First-principles data

formula	space group	case	functional	remark	result	lab value
W3MoGe2Si6	C2/m	-3% biaxial strain in the (100) plane, other dimensions held	r2SCAN	-	density of states within about 0.4 eV of the Fermi level 0.112 states/eV per atom; energy relative to the unstrained cell 47.49 meV/atom; mean in-plane stress, positive in tension -19.62 GPa	-
CoFe2Pt	P4/mmm	-	PBE	not the ground state	density of states within about 0.4 eV of the Fermi level 1.101 states/eV per atom; largest spin moment on one atom 2.640 μB	-
W3N8	Cmmm	-	MS2	-	density of states within about 0.4 eV of the Fermi level 0.734 states/eV per atom	-
Ga6N3P2As	P3m1	+2.4% biaxial strain in the (0001) plane	PBEsol	-	density of states within about 0.4 eV of the Fermi level 0.074 states/eV per atom; energy relative to the unstrained cell 11.30 meV/atom; mean in-plane stress, positive in tension 4.686 GPa	-
CrMnOS	Pm	-	PBE	-	density of states within about 0.4 eV of the Fermi level 0.396 states/eV per atom; spin polarisation near the Fermi level -41.08 %; largest spin moment on one atom 4.179 μB	-
gamma-Co2O4Si	-	+1% biaxial strain in (001), no Poisson relaxation	PBE	-	density of states within about 0.4 eV of the Fermi level 0.608 states/eV per atom; spin polarisation near the Fermi level -98.34 %; largest spin moment on one atom 2.596 μB; energy relative to the unstrained cell 2.421 meV/atom; mean in-plane stress, positive in tension 4.250 GPa	unstrained Co2O4Si (olivine, Pnma): ordered moment 3.3 μB (for Co, neutron diffraction)
Cu2Ge2HfTi	I4mm	-	PBE+SOC	-	density of states within about 0.4 eV of the Fermi level 0.375 states/eV per atom	-
FeNi7Pt6	P4/mmm	-	PBE	-	density of states within about 0.4 eV of the Fermi level 1.369 states/eV per atom; spin polarisation near the Fermi level -4.84 %; largest spin moment on one atom 2.896 μB	-
As2CuI2Ir	P2_1/c	under an applied pressure of 8 GPa	LDA	-	density of states within about 0.4 eV of the Fermi level 0.438 states/eV per atom	-
Co9NbTaTi	P4mm	-	PBE	-	density of states within about 0.4 eV of the Fermi level 1.100 states/eV per atom	-
AlN2W	P-6m2	-	LDA	-	density of states within about 0.4 eV of the Fermi level 0.350 states/eV per atom	-
Co3S2Sn2	R-3m	AFM, alternating (0001) planes	r2SCAN	-	density of states within about 0.4 eV of the Fermi level 0.385 states/eV per atom; largest spin moment on one atom 0.513 μB	Co3S2Sn2 (rhombohedral shandite, R-3m): ordered moment 0.28 μB (single crystal, for Co, 8 K, elastic neutron scattering)
Cr2MoN4W	P3m1	ε_biax = +1.6% in the (0001) plane	MS2	-	density of states within about 0.4 eV of the Fermi level 0.625 states/eV per atom	-
CrNbS4	Cmmm	AFM, alternating (110) planes	PBEsol	-	density of states within about 0.4 eV of the Fermi level 0.438 states/eV per atom; largest spin moment on one atom 2.150 μB; energy relative to the ferromagnetic start -243.8 meV per Cr atom	-
YPd3N2I2	Cc	-	PBE	-	density of states within about 0.4 eV of the Fermi level 0.406 states/eV per atom	-
CoFe2Ni	Pmma	ε_biax = +2% in the (010) plane	PBEsol	-	density of states within about 0.4 eV of the Fermi level 1.147 states/eV per atom; spin polarisation near the Fermi level -31.01 %; largest spin moment on one atom 2.566 μB; energy relative to the unstrained cell 1.835 meV/atom; mean in-plane stress, positive in tension 1.493 GPa	-
C3Ge4Si5	P3m1	-	SCAN	doubtful	density of states within about 0.4 eV of the Fermi level 0.122 states/eV per atom	-
WZrGe2Si2	Amm2	on the lattice of WMoGe2Si2	r2SCAN	-	density of states within about 0.4 eV of the Fermi level 0.288 states/eV per atom	-
ordered NiIn1.25Ga0.75	P-43m	cell parameters taken from Pt4In5Ga3	LDA	doubtful	density of states within about 0.4 eV of the Fermi level 0.504 states/eV per atom	-
C3NbTaTi	P3m1	-	SCAN	-	density of states within about 0.4 eV of the Fermi level 0.301 states/eV per atom	-
O3V2	Pnma	-	PBE	-	density of states within about 0.4 eV of the Fermi level 0.656 states/eV per atom; spin polarisation near the Fermi level 66.02 %	-
AgAl2Co	P4/mmm	spin polarisation off	PBE	-	density of states within about 0.4 eV of the Fermi level 0.487 states/eV per atom	-
As3Nb4P5Ta4	Pm	uniaxial [100] strain of +1.6%	PBE	-	density of states within about 0.4 eV of the Fermi level 0.240 states/eV per atom; energy relative to the unstrained cell 2.989 meV/atom; uniaxial stress, positive in tension 3.689 GPa	-
BiNbTe4	P2_1/m	under an applied pressure of 1 GPa	PBE+D3(BJ)	-	density of states within about 0.4 eV of the Fermi level 0.585 states/eV per atom	-